Calculated properties

KFeVS3 in P2_1/m, #11 / HSE / computed band gap: 1.6 eV
bytízite (Cu3SbSe3), at the r²SCAN equilibrium geometry / G0W0@HSE06 / computed band gap: 1.5 eV [experiment: band gap = 0.95 eV (powder, 295 K, optical absorption edge)]
ordered AgGaTe0.5Se1.5 in C2, #5 / GW (G0W0@r²SCAN) / computed band gap: 1.6 eV
stannite CuZn2InS4 / GW (G0W0@r²SCAN) / computed band gap: 2.1 eV
La326 (La3Ni2O6) in I4/mmm, #139 / HSE / computed band gap: 2.6 eV
cesium silver bismuth chloride double perovskite, using the r2SCAN-rVV10 relaxed structure / G0W0@r²SCAN, plus r²SCAN's shift by spin-orbit coupling / computed band gap: 3.3 eV [experiment: optical gap = 2.5 eV (from a Tauc plot for an indirect gap, at an unstated temperature, by diffuse reflectance, on a single crystal)]
BaBiCr2O8 in C2/m, #12 / HSE / computed band gap: 0.7 eV
silver(I) tungstate (Ag2WO4) in Pnn2, #34, at the r²SCAN equilibrium geometry / G0W0@r²SCAN / computed band gap: 3.3 eV [experiment: optical gap = 3.22 eV (at an unstated temperature, on a commercial sample)]